Computed values

According to PBE+D3(BJ), CuInF4 [C2/m] ((001) biaxial strain, ε = -2.4%) (remark: doubtful; without LO-TO splitting) has a top optical phonon of 407 cm⁻¹.
At the SevenNet-l3i5+D3(BJ) (machine-learned potential) level, KYF2I2 [R3m] shows a shear modulus (Hill average) of 11.78 GPa, a Young's modulus (Hill average) of 31.26 GPa, an elastic constant C11 of 50.20 GPa, an elastic constant C12 of 22.95 GPa, an elastic constant C13 of 18.35 GPa and an elastic constant C33 of 51.10 GPa.
According to PET-MAD-S 1.6 (machine-learned potential), HfZr2N3 [I4/mmm] (+1% biaxial strain in the (100) plane) has a volume of 12.1 Å³ per atom.
At the DFT (PBE) level, indium antimonide (uniaxial ε_[001] = +2%, ε⊥ = 0) (remark: without LO-TO splitting) shows a top optical phonon of 162 cm⁻¹. Experiment gives unstrained InSb (zincblende, F-43m) a highest zone-centre phonon of 179.6 cm⁻¹ (300 K, polarized micro-Raman).
According to PET-OMAD-S (machine-learned potential), WNb2C3 [P-3m1] ((0001) biaxial strain, ε = -1%) has a volume of 10.7 Å³ per atom.
At the HSE03 level, cubic perovskite barium titanate (uniaxial ε_[111] = -3.6%, ε⊥ = 0) shows a computed band gap of 2.82 eV. Experimentally, unstrained BaTiO3 (Pm-3m) has a band gap of 3.41 eV (thermal gap from high-temperature equilibrium conductivity (above 600 C), conductivity minimum vs PO2).
According to DFT (PBEsol), CSi7 [P-43m] has a Poisson's ratio (Hill average) of 0.238, a Vickers hardness (empirical estimate) of 10.58 GPa, a longitudinal speed of sound in a polycrystal of 8.991 km/s, a transverse speed of sound in a polycrystal of 5.274 km/s and an elastic Debye temperature of 674.5 K.
According to SevenNet-0 (machine-learned potential), a sheet of bismuth tellurochloride (+1.6% uniaxial strain along the shortest lattice vector) has an energy relative to the unstrained cell of 0.743 meV/atom and a uniaxial stress, positive in tension of 0.272 N/m.
At the HSEsol level, GdYN2 [P-6m2] (pressurized to 5 GPa) shows a net moment of 1.75 μB per atom.
At the DFT (PBEsol) level, AuCuGa2O4 [P-6m2] (pressurized to 9 GPa) shows a lattice constant a of 2.926 Å, a lattice constant c of 11.78 Å, a density of 8.823 g/cm³, a mean distance to the nearest neighbour of 1.922 Å, a shortest distance from Ga to its first shell of neighbours of 1.963 Å and a longest distance from Ga to its first shell of neighbours of 1.969 Å.
According to PBE+U, AgTlVO4 [Pnma] has a volume of 17.1 Å³ per atom.
According to DFT (PBE), orthorhombic perovskite calcium manganite (collinear AFM, moments changing sign from one (001) plane to the next) has a volume of 10.6 Å³ per atom.